Calculated properties

Within DFT (PBE), an isolated sheet of bismuth selenide Bi3Se4 is found to have a density of states within about 0.2 eV of the Fermi energy of 0.345 states/eV per atom.
Within DFT (PBEsol), ordered ZnS0.5Te0.5 in P3m1 (-0.75% biaxial strain in the (11-20) plane) is found to have a volume of 23 Å³/atom.
Within DFT (PBEsol), MgHgO2 in Pmn21 is found to have a volume of 14 Å³/atom.
NaKNiF4 in I4mm was studied in HSE03 (remark: doubtful: the step to a band edge, which was taken from another method's bands, may not hold here), where its theoretical band gap E_g equals 5.2 eV.
the ruthenium cobalt silicide RuCoSi2 in P21 (+1.2% shear strain between [010] and [100]) was studied in DFT (PBEsol), where its mean nearest-neighbor separation equals 2.324 Å, its shortest bond length from Co to its first coordination sphere equals 2.301 Å and its longest Co bond length in the first coordination shell equals 2.850 Å.
Within DFT (PBEsol), the yttrium aluminum gallium nitride YAlGaN3 in P3m1 (on the lattice of YScGaN3) is found to have a theoretical direct band gap of 1.655 eV.
Within rev-vdW-DF2, chromium disulfide in I-42d is found to have a volume of 21 Å³/atom.
Within DFT (r2SCAN), the thorium ruthenium germanide ThRu2Ge2 in I4/mmm is found to have a density of states within about 0.2 eV of the Fermi energy of 0.443 states/eV per atom.
ordered AlP0.5As0.5 in Cm was studied in PET-OMAD-S (machine-learned potential) (remark: without LO-TO splitting), where its top zone-centre optical mode equals 422 cm^-1.
HfSnSi2O8 in P3 was studied in RPBE, where its theoretical direct band gap equals 3.459 eV.
rocksalt calcium monoselenide (+1.12% shear strain between [001] and [110]) was studied in MACE-MPA-0 (machine-learned potential), where its elastic strain energy equals 0.295 meV per atom and its shear stress equals 0.316 GPa.
Within DFT (PBEsol), W3MoO12 in Pmm2 (+1.5% biaxial strain in the (100) plane, other dimensions held) is found to have an elastic strain energy of 6.029 meV per atom and a mean in-plane normal stress in the tension-positive convention of 4.845 GPa.
t-hafnium(IV) oxide (at 4 GPa) was studied in GW (G₀W₀@PBE), where its theoretical band gap E_g equals 6.3 eV. When HfO2 (phase not stated) at ambient pressure is measured, the band gap is 5.65 eV (300 K).
Within DFT (PBE), tantalum monophosphide in I41md is found to have a wavenumber of the lowest-lying optical phonon at the Brillouin zone centre (negative if imaginary) of 140.0 cm^-1.
Within revPBE, antiperovskite Ti3InC in Pm-3m is found to have a volume of 16 Å³/atom.
Within DFT (PBEsol), the indium aluminum oxide InAlO3 in Pm-3m (on the lattice of YAlO3) is found to have a theoretical band gap E_g of 0.0 eV.
Within DFT (PBEsol), ordered Ta0.5Nb0.5P2 in Cm (+1.2% uniaxial strain along [100]) is found to have a longest Nb bond length in the first coordination shell of 3.242 Å and a mean lateral strain ε_lat of -0.259 %.
ordered Ti0.5Hf0.5O2 in F-43m was studied in PBEsol+D3(BJ)+SOC, where its theoretical band gap E_g equals 4.1 eV. In the lab, Ti0.5Hf0.5O2 (orthorhombic, Pbcn) shows an optical gap of 3.42 eV (film, annealed, indirect allowed transition, XPS Hf:Ti 0.38:0.62, optical absorption).
Within optB88-vdW, the sodium lithium niobium oxide NaLiNb2O6 in R3 (-2.4% uniaxial strain along [0001]) is found to have a theoretical direct band gap of 3.287 eV.
Within DFT (r2SCAN), intermetallic NiPt in P-6m2 is found to have a volume of 13 Å³/atom.
Within DFT (PBEsol), the barium indium oxide Ba3In2O6 in I4/mmm (-1.6% biaxial strain in the (100) plane) (remark: doubtful) is found to have a cell length c of 21.28 Å and a shortest bond length from Ba to its first coordination sphere of 2.530 Å. As measured, unstrained Ba3In2O6 (I4/mmm) has a = 4.187, c = 21.704 Å (diffraction).
the hafnium zirconium nitride HfZr5N6 in P-6m2 (+1% biaxial strain in the (10-10) plane) was studied in DFT (PBEsol), where its density of states within about 0.4 eV of the Fermi energy equals 0.279 states/eV per atom, its elastic strain energy equals 4.047 meV per atom and its mean in-plane normal stress in the tension-positive convention equals 5.638 GPa.
intermetallic NiPd in P-3m1 (-0.75% uniaxial strain along [1-100]) was studied in PET-OMat-S (machine-learned potential), where its elastic strain energy equals 0.384 meV per atom and its uniaxial normal stress (compression negative) equals -1.205 GPa.
the thorium cobalt germanide ThCo2Ge2 in P4/nmm (spins ferromagnetic) was studied in DFT (LDA), where its formation enthalpy equals -0.7 eV per atom.